According to PBEsol, the (010) surface of FeCo5Ni12 in Cmmm (10.5 Å film) has a work function of 4.8 eV.
According to HSE06, a neutral Al vacancy (V_Al) (next to 6 Al, 2 Cu and 4 Ta) in tetragonal Ta2CuAl5 in #123 (32-atom cell) has an electronic density of states near the Fermi level (within about 0.4 eV) of 0.328 states/eV per atom.
According to PBEsol, monoclinic ordered Mg0.4Cd0.4Hg0.2S (010) in #8 (6.1 Å film) has a VBM depth below vacuum of 6.0 eV.
At the r2SCAN level, Re replacing Nb (Re_Nb) in cubic BaNbO3 (1 in 8) shows a lattice parameter a of 4.090 Å, a mean dopant–neighbour distance over the 6 closest atoms of 2.084 Å and a relative variation of the volume per atom of -0.707 %.
According to PBEsol, tetragonal Ru2NiAl2 (110) in #107 (8.3 Å film) has a work function of 4.9 eV.
At the HSE06 level, a neutral Li interstitial defect (Li_i) in orthorhombic ordered Sc0.5In0.5N in #47 (24-atom cell, from the pure elements) (remark: doubtful: it includes the strain energy of another functional's geometry) shows a formation enthalpy of 2.7 eV.
According to HSE12s, monoclinic Cs8SeCl5Br2 in #12 (close pair) has a computed maximum gap around the Fermi energy of 2.391 eV, a computed E_gap (HOMO-LUMO) of 1.403 eV, a total magnetic moment per cell of 2 μB and a maximum spin magnetic moment on a single atom of 0.880 μB.
At the PBEsol level, a neutral Ni vacancy (V_Ni) (next to 11 Ni and 1 Si) in tetragonal Ni8Si in #139 (27-atom cell, Ni-rich) shows a formation enthalpy of 1.8 eV.
According to rev-vdW-DF2, monoclinic Sb2Se2Te in #12 has a volume per atom of 29 Å³ per atom. As measured, Sb2Se2Te (R3m) has a volume of 28.79 Å³/atom (diffraction).
According to PBEsol, a neutral Fe vacancy (V_Fe) in trigonal Sr3Fe2GaO9 in #164 (45-atom cell, from the pure elements) has a formation enthalpy of 6.6 eV.
At the optB88-vdW level, Ag replacing Rh (Ag_Rh) in rhombohedral La2Rh3Ni in #166 (1 in 12) shows an electronic density of states near the Fermi level (within about 0.4 eV) of 0.659 states/eV per atom.
At the PBEsol level, a neutral Ga-on-Te antisite defect (Ga_Te) in monoclinic Y4GaTeSe2 in #10 (32-atom cell, from the pure elements) shows a formation enthalpy of 1.8 eV.
According to r2SCAN+rVV10, the (100) surface of Ni4Au2Sn7 in C2/m (13.2 Å film) has a work function of 4.6 eV.
At the PET-OMAD-S (machine-learned potential) level, a neutral Hf-on-Nb antisite defect (Hf_Nb) in tetragonal HfNbAu in #129 (24-atom cell, from the pure elements) shows a formation enthalpy of 0.2 eV.
According to r2SCAN, the (11-20) surface of HfPdNiAl in P-6m2 (6.2 Å film) has a work function of 4.5 eV.
At the HSE06 level, Ti3Ru2Fe in P4/mmm (remark: doubtful: it includes the strain energy of another functional's geometry) shows a formation energy of -0.7 eV per atom.
According to r2SCAN, a neutral Rh-on-La antisite defect (Rh_La) in rhombohedral La2Rh3Al in #166 (24-atom cell) has an average nearest-neighbor outward relaxation at the defect site of -0.086 Å and a largest displacement magnitude among host-lattice atoms of 0.494 Å.
According to r2SCAN+rVV10, monoclinic Ge2SbTe2Se in #6 has a density of 5.791 g/cm3, an average nearest-neighbor distance of 2.661 Å, a lattice parameter a of 8.510 Å, a b-axis lattice constant of 3.894 Å, a c-axis lattice parameter of 10.40 Å and a lattice angle β of the conventional cell of 90.18 deg.
According to HSE06, H replacing O (H_O) (next to 2 Si) in K2NiF4-type dicalcium silicate in #139 (1 in 20) has a computed maximum gap around the Fermi energy of 4.845 eV, a computed E_gap (HOMO-LUMO) of 1.091 eV, a total magnetic moment per cell of 1 μB and a maximum spin magnetic moment on a single atom of 0.105 μB.
According to HSE06, a neutral Pd vacancy (V_Pd) (13-fold site) in monoclinic Pd3Ag2Al in #12 (36-atom cell, from the pure elements) (remark: doubtful: it includes the strain energy of another functional's geometry) has a formation enthalpy of 1.6 eV.
At the r2SCAN level, orthorhombic MgHN (110) in #40 (8.8 Å film) shows an E_surf of 1.1 J/m².
At the HSE12+SOC level, Ca replacing Nb (Ca_Nb) in Nb2AlC MAX phase in #194 (1 in 16) shows an electronic density of states near the Fermi level (within about 0.4 eV) of 0.260 states/eV per atom.
According to r2SCAN+rVV10+SOC, rhombohedral BaRh2Sb (11-20) in #166 (9.0 Å film) has a computed energy band gap of 0.0 eV.
At the PBEsol level, cubic VAl12 (001) in #204 (11.3 Å film) shows an electronic density of states near the Fermi level (within about 0.2 eV) of 0.501 states/eV per atom.